Y3V4O12 (P21); DFT (r2SCAN) (remark: the magnetic order is undecided); magnetic moment per atom: 0.2 μ_B/atom
CsHf10RhZn3Bi4 (P4mm); DFT (r2SCAN); volumetric mass density: 10.76 g/cm³; ΔE vs. competing phases: 44 meV per atom; energy of cohesion: 4.70 eV per atom; DOS at the Fermi level: 0.61 per eV per atom
Ge6 Mn6 Nb1 (P6/mmm, #191); DFT (r2SCAN); calculated band-gap energy: 0.0 eV
Zn3Ga6Al4Ge3P16 (P-43n); hybrid DFT (HSE06); calculated band-gap energy: 2.2 eV
S2 Sn1 Zn1 (Pnma, #62); HSE06+D3; ΔH$_{f}$: -0.7 eV per atom
B2 Hf1 Ni1 O6 (01-12) (R-3, #148); r²SCAN+U; IP: 8.0 eV
K2 O7 W2 (P2$_{1}$/c, #14); DD-r²SCANH with spin-orbit coupling; DD-r2SCANH minimum direct gap minus fundamental gap: 0.63 eV
CsNaZr5Ni4Cu2Sn6 (P3m1); r²SCAN+rVV10; volume per atom: 23 A^3/atom
ZnAlPSe (R3m); r²SCAN+rVV10; volume per atom: 21 A^3/atom
Al1 Ga1 O3 (R-3, #148), ion: Cu, by: interstitial, directions: 1; HSE06 (on a learned potential's structures, which DFT didn't relax again where its forces were small, with any size correction from that potential's own relaxations, and in HSE06's lattice); lowest barrier to long-range interstitial Cu migration with the HSE06 hybrid functional: 1.42 eV
Mg1 O5 Te2 (P4$_{2}$/nbc, #133); DFT (r2SCAN); G: 34 GPa; Young's modulus (Y): 85 GPa
Y3O3ClF2 (P-3m1), (10-18) surface; r²SCAN+rVV10; surface energy: 0.7 J/m^2
Ba1 N2 Zr1 (Pna2$_{1}$, #33); a fit to the RPA's screening (on r²SCAN's bands); screening parameter: 1.29 Å⁻¹
Ge31 S1 Si16 Sn15 Tc1 (P1, #1); hybrid DFT (HSE06); calculated band-gap energy: 0.4 eV
La3 N11 Si6 (P4bm, #100); DFT (r2SCAN); volume per atom: 13 A^3/atom; vs experiment: volume = 12.59 Å³/atom (293 K, diffraction)
Hf4Te5 (Pmmn); r²SCAN+rVV10; volumetric mass density: 9.00 g/cm³; energy of cohesion: 5.13 eV per atom; DOS at the Fermi level: 0.448 per eV per atom
Ru2 Si2 U1 (I4/mmm, #139); DFT (r2SCAN) (remark: the magnetic order is undecided); maximum local magnetic moment: 2.26 μB; magnetic polarization J: 0.33 T; magnitude of the spin polarisation P at the Fermi energy: 3 %; FM stabilisation energy against the most favourable competing order: 0.0 meV per magnetic atom; vs experiment: ordered moment = 0.03 μB (for U, low temperature ordered moment)
Pd48Zn6As (Pmm2); DFT (r2SCAN); volumetric mass density: 11.24 g/cm³; ΔE vs. competing phases: 46 meV per atom; energy of cohesion: 3.94 eV per atom; DOS at the Fermi level: 1.02 per eV per atom
AcOsGe3 (Pm-3n), (110) surface; DFT (r2SCAN); surface energy: 1.0 J/m^2
B1 N1 (P-62c, #190); r²SCAN+rVV10; interlayer slip barrier per unit area: 0.03 meV/Å^2; interlayer sliding barrier (at the harder gap if there are two): 0.03 meV/Å^2
WTe5S4O30 (P-1); r²SCAN+D4; volumetric mass density: 4.77 g/cm³
Ni12 Si3 Ti1 (Im-3m, #229); DFT (r2SCAN); mean formation energy of a set of vacancies: 1.58 eV
Co1 Mn1 Na1 O4 (Pmmn, #59); DFT (r2SCAN); magnetic moment per atom: 0.0 μ_B/atom
As15 Ga15 Mn1 Se1 (R3m, #160); DFT (r2SCAN); maximum local magnetic moment: 4.15 μB; magnetic polarization J: 0.00 T; FM stabilisation energy against the most favourable competing order: -2 meV per magnetic atom
K2 S5 Sb1 V1 (011) (P2$_{1}$/m, #11), slab: large; the study of adsorption in HSE06 (starting from r²SCAN+rVV10's structures); E$_{ads}$(H) from HSE06: -0.12 eV
Al4 C6 Zr3 (R-3m, #166); DFT (r2SCAN); compression modulus: 199 GPa
Nb3 Os8 Sc3 Sn2 (110) (Pm-3m, #221); r²SCAN+rVV10; surface energy: 2.7 J/m^2
As2 Cu3 Na3 S6 (I-43m, #217); hybrid DFT (HSE06); calculated band-gap energy: 2.0 eV
La4Si4O13 (P-1); DFT (r2SCAN); calculated band-gap energy: 4.1 eV
Ba4 Hf1 O12 Pt2 Ti1 (P6$_{3}$mc, #186); hybrid DFT (HSE06); calculated direct band gap: 3.88 eV; calculated energy gap including spin-orbit interaction: 3.66 eV
FeNiB (Fmmm), (111) surface; DFT (r2SCAN) (remark: on (111), O next to Fe and Ni, H to B, Fe and Ni); adsorption energy ΔE$_{ads}$ of H$_{2}$O dissociated into neighboring fragments, calculated with r2SCAN: -0.70 eV
Ta2 Te3 (C2/m, #12); r²SCAN+rVV10; G: 26 GPa; Young's modulus (Y): 65 GPa